According to MACE-MPA-0 (machine-learned potential), a tin atom occupying an aluminum lattice site in L12 uranium trialuminide (1/24 substitution) (remark: not the ground state) has a ΔE_sub of 0.0 eV.

According to hybrid DFT (HSE06), a (001)-oriented surface of zirconium cobalt germanide Zr3CoGe2 in Pnma, no. 62 (10.4 Å slab) has a calculated E_gap of 0.0 eV.

At the DFT (LDA) level, Ag2GeSbS4 in Pmn2_1, no. 31 shows a D(E) averaged from about 0.4 eV below to about 0.4 eV above EF of 0.142 states/eV per atom.

At the r²SCAN+D3(BJ)-ATM level, Ti substituting for Si in orthorhombic BeSiN2 in Pna21 (1 in 8) (remark: doubtful: it includes the strain energy of another functional's geometry) shows a ΔE_sub of 0.6 eV.

According to DFT (r2SCAN), a palladium atom occupying a silver lattice site in AgAl4 intermetallic in I4/mmm, no. 139 (1/5 substitution) has a unit-cell parameter a of 2.852 Å, a lattice constant c of 19.58 Å, an average bond length at the dopant site (12 nearest neighbors) of 2.791 Å and a change in cell volume per atom of -1.379 %.

According to r²SCAN+D3(BJ), a 2D slab of zirconium niobium telluride ZrNbTe4 in C2/m, no. 12 (1L) has an average nearest-neighbour interatomic distance of 2.836 Å, a thickness between the outermost atoms of 3.650 Å, a unit-cell parameter a of 3.824 Å and a unit-cell parameter b of 6.623 Å.

At the DFT (LDA) level, Si8C2Sn3Ge3 in C2 (remark: doubtful: it includes the strain energy of another functional's geometry) shows a formation energy referenced to the Pmm2 phases of Si4CGe3 and Si4CSn3 of 20.10 meV atom⁻¹.

At the BEEF-vdW level, a (100)-oriented surface of titanium vanadium nitride TiVN in P4/nmm, no. 129 (4.5 Å slab) shows a D(E) averaged from about 0.2 eV below to about 0.2 eV above EF of 0.695 states/eV per atom.

At the DFT-PBEsol level, TaMo11Ir4 intermetallic in Immm, no. 71 (short dopant–dopant distance) shows a D(E) averaged from about 0.4 eV below to about 0.4 eV above EF of 1.038 states/eV per atom and a pairwise interaction energy ΔE_int (positive = repulsive) of 0.138 eV.

At the vdW-DF2 level, Sc3Pt2In in P4/mmm (remark: doubtful: it includes the strain energy of another functional's geometry) shows a formation energy from the elements of -0.9 eV per atom.

At the DFT-PBEsol level, CoNi3Cu3 in R3m shows a unit-cell parameter a of 2.472 Å, a lattice constant c of 42.69 Å, a ρ of 9.384 g/cm³, an average nearest-neighbour interatomic distance of 2.450 Å and a smallest interatomic separation of 2.422 Å.

Experiment gives KCNS (Pbcm) a volume of 20.93 Å³/atom (diffraction). According to DFT-PBEsol, orthorhombic KCNS has an atomic volume of 20 Å³ per atom.

According to DFT (r2SCAN), Hf2NbVN4 in Cm has a unit-cell parameter a of 10.29 Å, a unit-cell parameter b of 3.122 Å, a lattice constant c of 5.527 Å, a ρ of 10.61 g/cm³, an average nearest-neighbour interatomic distance of 2.125 Å and a lattice angle β of the conventional cell of 101.0 degrees.

At the r²SCAN+D3(BJ) level, the (100) surface of Mg5Sb in Cmmm (11.1 Å film) shows a D(E) averaged from about 0.2 eV below to about 0.2 eV above EF of 0.379 states/eV per atom.

At the DFT (LDA) level, Cl substituting for O in La5Sn3O in Fmmm (1 in 4) shows a D(E) averaged from about 0.4 eV below to about 0.4 eV above EF of 0.833 states/eV per atom.

At the r²SCAN+rVV10 level, Si substituting for N (site 2 of 4) in AlB2N2P in P3m1 (6.25% Si) shows a unit-cell parameter a of 2.681 Å, a lattice constant c of 19.98 Å, an average bond length at the dopant site (3 nearest neighbors) of 1.974 Å and a change in cell volume per atom of -0.098 %.

At the DFT (LDA) level, VIr2 intermetallic in I4_1/amd, no. 141 shows a magnetization M of 0.0 μB/atom.

According to r²SCANh, the francium sodium lithium phosphide Fr2Na3LiP2 in Pm, no. 6 has a calculated E_gap of 1.0 eV.

At the r²SCANh level, the calcium lanthanum silver telluride CaLaAgTe3 in Cmcm, no. 63 shows a calculated E_gap of 1.7 eV.

At the hybrid DFT (HSE06) level, a (010)-oriented surface of CoPt5 intermetallic in Cmmm, no. 65 (5.8 Å slab) (remark: doubtful: it includes the strain energy of another functional's geometry) shows a surface energy of 1.8 J/m2.

According to TASK, a neutral molybdenum-on-sulfur antisite (next to 1 Re and 2 Ti) in a sheet of titanium molybdenum rhenium sulfide TiMoReS6 (27-site supercell) (remark: doubtful) has a workfunction of 4.6 eV.

According to DFT (r2SCAN), a lead atom occupying a silver lattice site (4-fold site) in Ag6GeSO8 in I4_1/amd, no. 141 (1/12 substitution) has a unit-cell parameter a of 7.007 Å, a lattice constant c of 18.59 Å, an average bond length at the dopant site (4 nearest neighbors) of 2.461 Å and a change in cell volume per atom of 2.361 %.

According to DFT (r2SCAN), a (0001)-oriented surface of molybdenum indium sulfide Mo3InS3 in P6_3/m, no. 176 (6.6 Å slab) has a surface energy of 1.0 J/m2.

According to DFT (LDA), a (11-20)-oriented surface of hafnium platinum nickel silicide Hf2PtNiSi2 in R3m, no. 160 (6.3 Å slab) has a workfunction of 4.4 eV.

At the TASK level, the (001) surface of K2VBr6 in C2/m (11.8 Å film) shows an electron affinity (EA) of 5.6 eV.

At the vdW-DF2 level, a platinum atom occupying a rhodium lattice site in potassium rhodium oxide KRhO2 in R-3m, no. 166 (1/7 substitution) shows a total spin magnetic moment of the cell of 1 μB and a largest local magnetic moment (spin contribution) of 0.494 μB.

At the DFT (r2SCAN) level, a selenium atom occupying a phosphorus lattice site (site 2 of 3) in In7P3As3Sb in Imm2, no. 44 (1/6 substitution) shows a unit-cell parameter a of 4.342 Å, a unit-cell parameter b of 4.337 Å, a lattice constant c of 42.77 Å, an average bond length at the dopant site (4 nearest neighbors) of 2.747 Å and a change in cell volume per atom of 2.155 %.

At the DFT (r2SCAN) level, a neutral Ca interstitial in CaIn2Ga2 in I4/mmm (25-atom cell) shows a maximum displacement of a host atom from its unrelaxed position of 1.504 Å.

According to hybrid DFT (HSE06), a neutral barium monovacancy in BaAgAl3 intermetallic in I4mm, no. 107 (25-atom supercell, referenced to the pure elements) (remark: doubtful: it includes the strain energy of another functional's geometry) has a defect formation enthalpy ΔHf of 3.4 eV.

According to DFT-PBEsol, K2CdGeSe4 in I-4, no. 82 has a harmonic average of the effective mass of holes over crystal directions of 0.612 m0.

At the hybrid DFT (HSE06) level, RbCaCO3F (11-20) in P-6m2, no. 187 (10.2 Å slab) shows an electron affinity (EA) of 1.2 eV.

At the r²SCAN+rVV10 level, a neutral Pd-on-Ga antisite in Nb6PdGa in Pm-3 (32-atom cell) shows a D(E) averaged from about 0.4 eV below to about 0.4 eV above EF of 1.066 states/eV per atom.